trigonal ordered Mo0.5W0.5Se2 (space group P-3m1, no. 164), +2.4% [11-20] uniaxial strain by HSE06@PBE -> calculated band gap 1.17 eV; vs experiment: Mo0.5W0.5Se2 (monolayer, P63/mmc): optical gap 1.57 eV (monolayer, 300 K, photoluminescence)
Bi5Sb3Se12 (space group Pm), +5.4% shear strain between [100] and [010] by r2SCAN+D3(BJ) -> calculated band gap 1.10 eV